Calculated properties

| Crystal | Symmetry | Method | Heat of formation [eV per atom] | experiment |
|---|---|---|---|---|
| ε-TiO | - | DFT (r2SCAN) | -2.82 | TiO (phase not stated): formation enthalpy -2.813 eV/atom (298 K) |
| La7Nb3W4O30 | R3 | hybrid DFT (HSE06) | -3.01 | - |
| ScNb2O6 | P21/c | DFT (r2SCAN) | -3.14 | - |
| HgP2 | P63/mmc | r²SCANh | 0.03 | - |
| CdBr2 | P63mc | HSE06+D3 | -0.99 | CdBr2 (C19, R-3m): formation enthalpy -314.3 kJ/mol (298 K) |
| BiIn₂Te₃ | Immm, no. 71 | r²SCAN+rVV10 | -0.31 | - |
| Ag₂ZrTe₃ | C2/m, no. 12 | DFT (r2SCAN) | -0.58 | - |
| Zn₅Se₄S | R3m, no. 160 | optB86b-vdW | -0.71 | - |
| Zn₃SeS₂ | Cc, no. 9 | r²SCANh | -0.98 | - |
| Ba₂N | R3̄m, no. 166 | rev-vdW-DF2 | -0.57 | - |
| Ge₂SiAs₃ | C2/m, no. 12 | r²SCAN+rVV10 | -0.07 | - |
| Sc₄GaS₃ | P6₃/mmc, no. 194 | DFT (r2SCAN) | -1.72 | - |
| Ca₂Bi | I4/mmm, no. 139 | r²SCAN+rVV10 | -0.94 | - |
| Ta₅B₆ | Cmmm, no. 65 | r²SCAN+rVV10 | -0.87 | - |
| Sr5Cu2O8 | I4/mmm | r²SCAN+U | -2.30 | - |
| antiperovskite Sc3InN | Pm-3m | DFT (r2SCAN) | -1.27 | - |
| SrCa₂O₃ | P3̄m1, no. 164 | DFT (r2SCAN) | -3.12 | - |
| In₄GeSb₂Te | I4̄2m, no. 121 | r²SCAN+rVV10 | -0.20 | - |
| Co₇Ni₆ | R3̄m, no. 166 | DFT (r2SCAN) | 0.14 | - |
| Mo₂As₃P | Cm, no. 8 | DFT (r2SCAN) | -0.33 | - |
| YTiSi | P4/nmm, no. 129 | DFT (r2SCAN) | -0.74 | - |
| graphite (C) | P6₃/mmc, no. 194 | r²SCAN+rVV10 | 0.00 | C (diamond, Fd-3m): formation enthalpy 1.9 kJ/mol, or 0.0197 eV/atom (from graphite) |
| Mg₅Al₂Te₈ | I4̄m2, no. 119 | hybrid DFT (HSE06) | -0.87 | - |
| CrTi₃S₆ | R3̄, no. 148 | DFT (r2SCAN) | -1.49 | - |
| NbCuSi | P4/nmm, no. 129 | DFT (r2SCAN) | -0.53 | - |
| Dy3CS2 | Immm | DFT (r2SCAN) | -1.82 | - |
| Zr₃C₂S | P6₃/mmc, no. 194 | DFT (r2SCAN) | -1.38 | - |
| ScTi₂O₅ | Cmcm, no. 63 | DFT (r2SCAN) | -3.45 | - |
| SrAu2Al2 | P4/nmm | DFT (r2SCAN) | -0.69 | - |
| KCu₃As₂ | C2/m, no. 12 | r²SCAN+rVV10 | -0.22 | - |
| ε-Ti₂N | P4₂/mnm, no. 136 | DFT (r2SCAN) | -1.46 | formation enthalpy -397.4 kJ/mol (handbook value quoted as experimental) |
| Ti₆C₂N | P4₂/mnm, no. 136 | DFT (r2SCAN) | -0.99 | - |